Simulation summary

MgCd7O8 (space group P3m1), at 300 K / r2SCAN meta-GGA / κ_L along a 5.6 W/m-K / lattice thermal conductivity along the b axis 5.6 W/m-K / LTC along the c-axis 7.7 W/m-K
Li₂MgSi (space group P4̄3m, no. 215), valence-band holes / r2SCAN + spin-orbit coupling (remark: The undoped crystal's own electrons and holes change the coefficient by 10 μV/K or more up to 10¹⁹ per cm³ at 600 K and up to 10²⁰ at 900 K, and the second set's often at heavier doping and lower temperature too. Those values hang on the gap, and on giving electrons and holes the same relaxation time. r2SCAN usually makes a gap too narrow. HSE06 gives these bands a gap of 0.49 eV) / 900 K Seebeck coefficient when doped to 1e+18 carriers per cubic centimeter 94 uV/K / 900 K Seebeck coefficient when doped to 1e+19 carriers per cubic centimeter 145 uV/K / 900 K Seebeck coefficient when doped to 1e+20 carriers per cubic centimeter 274 uV/K / 900 K Seebeck coefficient when doped to 1e+21 carriers per cubic centimeter 126 uV/K
chalcopyrite CdSiAs₂ (space group I4̄2d, no. 122) / r2SCAN meta-GGA / average total dielectric constant (electronic + ionic) 13.9 / average polar optical phonon (POP) energy 27 meV / mean phonon energy 24 meV
Cs2Pd3S4 (space group Fmmm) / r2SCAN+rVV10 / r.m.s. amplitude of vibration of cesium parallel to the a axis at 298 K 0.142 angstrom / b-axis RMS displacement of Cs at 298 K 0.144 angstrom / u_rms,∥c(Cs, 298 K) 0.148 angstrom / r.m.s. amplitude of vibration of palladium parallel to the a axis at 298 K 0.107 angstrom / b-axis RMS displacement of Pd at 298 K 0.100 angstrom / u_rms,∥c(Pd, 298 K) 0.130 angstrom
YAg₂ScO₄ (space group P3̄m1, no. 164), valence-band holes / HSE06 + spin-orbit coupling / 300 K Seebeck coefficient when doped to 1e+18 carriers per cubic centimeter 769 uV/K / 300 K Seebeck coefficient when doped to 1e+19 carriers per cubic centimeter 571 uV/K / 300 K Seebeck coefficient when doped to 1e+20 carriers per cubic centimeter 373 uV/K / 300 K Seebeck coefficient when doped to 1e+21 carriers per cubic centimeter 181 uV/K
Sr₃SeS₂ (space group P3̄m1, no. 164), temp. 600 K / r2SCAN+rVV10 / median mean free path of heat carriers 16 nm / median speed of heat-carrying phonons 2.4 km s⁻¹ / median relaxation time τ of the heat carriers 6.3 ps
BaLa₂ZnO₅ (space group I4/mcm, no. 140), electrons as charge carriers / r2SCAN + spin-orbit coupling / 600 K Seebeck coefficient when doped to 1e+18 carriers per cubic centimeter -589 uV/K / 600 K Seebeck coefficient when doped to 1e+19 carriers per cubic centimeter -392 uV/K / 600 K Seebeck coefficient when doped to 1e+20 carriers per cubic centimeter -202 uV/K / 600 K Seebeck coefficient when doped to 1e+21 carriers per cubic centimeter -58 uV/K
Ba₂HOAt (space group C2/m, no. 12), temp. 300 K / r2SCAN+rVV10 / median mean free path of heat carriers 9.5 nm / median speed of heat-carrying phonons 1.4 km s⁻¹ / median relaxation time τ of the heat carriers 8.7 ps
CaHPO₄·2H₂O (space group Cc, no. 9) / r2SCAN+rVV10 / average on-site harmonic force constant for calcium 138 N/m / average on-site harmonic force constant for hydrogen 253 N/m / average on-site harmonic force constant for phosphorus 1040 N/m / average on-site harmonic force constant for oxygen 430 N/m
CrAsO4 (space group Pnma) / r2SCAN+U / average on-site harmonic force constant for chromium 354 N/m / average on-site harmonic force constant for arsenic 741 N/m / average on-site harmonic force constant for oxygen 289 N/m
TlSbP2S6 (space group P21) / r2SCAN+rVV10 / E_form -0.39 eV/atom
KAsF₆ (space group R3̄, no. 148) / r2SCAN meta-GGA (remark: without LO-TO splitting) / highest-frequency Γ mode without LO–TO splitting 678 cm⁻¹; vs lab value: highest zone-centre phonon 703 cm⁻¹ (powder, infrared absorption)
Ba₂LaInS₅ (space group Cmc2₁, no. 36) / r2SCAN and r2SCAN+rVV10 (remark: signs depend on the cell's orientation) / ionic contribution to the Pockels coefficient r23 -1.52 pm/V / ionic contribution to the Pockels coefficient r51 0.36 pm/V / ionic contribution to the Pockels coefficient r13 0.21 pm/V / ionic contribution to the Pockels coefficient r33 -0.55 pm/V / ionic contribution to the Pockels coefficient r42 -0.15 pm/V
CaNb₂O₄ (space group Pbcm, no. 57), valence-band holes / r2SCAN + spin-orbit coupling / 900 K Seebeck coefficient when doped to 1e+18 carriers per cubic centimeter 598 uV/K / 900 K Seebeck coefficient when doped to 1e+19 carriers per cubic centimeter 401 uV/K / 900 K Seebeck coefficient when doped to 1e+20 carriers per cubic centimeter 212 uV/K / 900 K Seebeck coefficient when doped to 1e+21 carriers per cubic centimeter 80 uV/K
FeGa2Se4 (space group P-42m) / r2SCAN meta-GGA / F_vib(50 K) 29 meV/atom / F_vib(100 K) 25 meV/atom / F_vib(200 K) 4 meV/atom / F_vib(298 K) -28 meV/atom / F_vib(600 K) -168 meV/atom / F_vib(1000 K) -413 meV/atom
hexagonal YPdAl (space group P-62m) / r2SCAN meta-GGA / resistivity at 300 K with current parallel to a 51 μΩ cm / electrical resistivity along the c axis at 300 K 20 μΩ cm
YBi₂O₄I (space group P4/mmm, no. 123), temp. 600 K / r2SCAN meta-GGA / median mean free path of heat carriers 7.3 nm / median speed of heat-carrying phonons 2.0 km s⁻¹ / median relaxation time τ of the heat carriers 4.3 ps
Ca2VO3 (space group P-3m1) / r2SCAN+U / highest lattice vibrational frequency 579 cm⁻¹ / mean phonon frequency 318 cm⁻¹ / Debye characteristic temperature from the first moment of the phonon spectrum 610 K / widest phononic band gap 0 cm⁻¹ / E_ZPE 59.2 meV/atom / gravimetric heat capacity at constant volume (298 K) 0.681 J g⁻¹ K⁻¹
CsTmSiS4 (space group P212121) / r2SCAN and r2SCAN+rVV10 / high-frequency dielectric constant 4.33 / ionic permittivity 4.70 / index of refraction (n) 2.08 / Δn 0.206 / sub-bandgap reflectance 0.123 / electronic polarisability 22.8 Å³ per formula unit
Ca₃Te₂Se (space group Immm, no. 71), temp. 300 K / r2SCAN+rVV10 / median mean free path of heat carriers 48 nm / median speed of heat-carrying phonons 2.2 km s⁻¹ / median relaxation time τ of the heat carriers 22 ps
Cd₂P₃Cl (space group C2/c, no. 15) / HSE06 + spin-orbit coupling / intrinsic conductivity per unit relaxation time (σ/τ) along the best-conducting principal axis at T = 900 K 5.8e-05 ×10¹⁸ per Ω m s / second-highest principal conductivity over scattering time at 900 K without doping 4.8e-05 ×10¹⁸ per Ω m s / undoped σ/τ along the least conducting axis at 900 K 3.3e-05 ×10¹⁸ per Ω m s
BaIn₂P₂ (space group P6₃/mmc, no. 194) / r2SCAN+rVV10 / root-mean-square displacement of Ba along one axis at 298 K 0.097 angstrom / root-mean-square displacement of In along one axis at 298 K 0.098 angstrom / root-mean-square displacement of P along one axis at 298 K 0.091 angstrom
K3AlF6 (space group Fm-3m), holes / r2SCAN + spin-orbit coupling (remark: The holes are so heavy that they may hop rather than move in bands, which the calculation assumes) / 300 K Seebeck coefficient when doped to 1e+18 carriers per cubic centimeter 851 uV/K / 300 K Seebeck coefficient when doped to 1e+19 carriers per cubic centimeter 653 uV/K / 300 K Seebeck coefficient when doped to 1e+20 carriers per cubic centimeter 454 uV/K / 300 K Seebeck coefficient when doped to 1e+21 carriers per cubic centimeter 256 uV/K
BiScF₆ (space group R3̄, no. 148) / r2SCAN meta-GGA / electron–LO-phonon coupling constant α_e 5.10 / polaron binding energy for electrons 320 meV / electron polaron effective mass 4.9 mₑ / hole Fröhlich parameter α_h 5.43 / stabilisation energy of the hole polaron 343 meV / hole effective mass including the polaron correction 6.3 mₑ
Sb₂OSeS (space group C2/m, no. 12) / HSE06 + spin-orbit coupling / number density of carriers of each sign without doping at 900 K 1.1e+16 cm⁻³
BaP3 (space group C2/m) / HSE06 + spin-orbit coupling / intrinsic conductivity per unit relaxation time (σ/τ) at T = 600 K 0.00012 ×10¹⁸ per Ω m s / intrinsic conductivity per unit relaxation time (σ/τ) at T = 900 K 0.0092 ×10¹⁸ per Ω m s
La₆MnSn₂S₁₄ (space group P3, no. 143), temp. 600 K / r2SCAN meta-GGA / 50% quantile of the κ_L-weighted phonon frequency distribution 33 cm⁻¹ / 90% quantile of the κ_L-weighted phonon frequency distribution 63 cm⁻¹
UP₂S₇ (space group Fddd, no. 70), temp. 300 K / r2SCAN+rVV10 / intragranular κ_lat along the a axis (grain size 100 nm) 0.60 W/m-K / intragrain lattice thermal conductivity along b for a grain size of 100 nm 0.89 W/m-K / c-axis κ_ph within one 100 nm crystallite 1.1 W/m-K
MgAl4O7 (space group C2/c) / r2SCAN meta-GGA / frequency of the strongest IR mode 747 cm⁻¹ / integrated intensity of the strongest infrared absorption band 1148 km/mol / combined IR intensity of all vibrational modes 7924 km/mol / maximum polar LO phonon wavenumber 995 cm⁻¹
MgCdSn₂As₄ (space group I4̄, no. 82) / r2SCAN + spin-orbit coupling (remark: The undoped crystal's own electrons and holes change the coefficient by 10 μV/K or more up to 10¹⁸ per cm³ at 600 K and up to 10¹⁹ at 900 K, and the second set's often at heavier doping and lower temperature too. Those values, of which some even have their sign reversed, hang on the gap, and on giving electrons and holes the same relaxation time. r2SCAN usually makes a gap too narrow. HSE06 gives these bands a gap of 0.80 eV) / Seebeck coefficient α at 300 K without doping -658 uV/K / Seebeck coefficient α at 600 K without doping -319 uV/K / Seebeck coefficient α at 900 K without doping -202 uV/K
La2ZnTiO6 (space group P21/c), holes / r2SCAN + spin-orbit coupling / 900 K Seebeck coefficient when doped to 1e+18 carriers per cubic centimeter 819 uV/K / 900 K Seebeck coefficient when doped to 1e+19 carriers per cubic centimeter 620 uV/K / 900 K Seebeck coefficient when doped to 1e+20 carriers per cubic centimeter 423 uV/K / 900 K Seebeck coefficient when doped to 1e+21 carriers per cubic centimeter 233 uV/K
Cd₄BeS₅ (space group I4̄, no. 82) / r2SCAN meta-GGA / static relative permittivity 9.1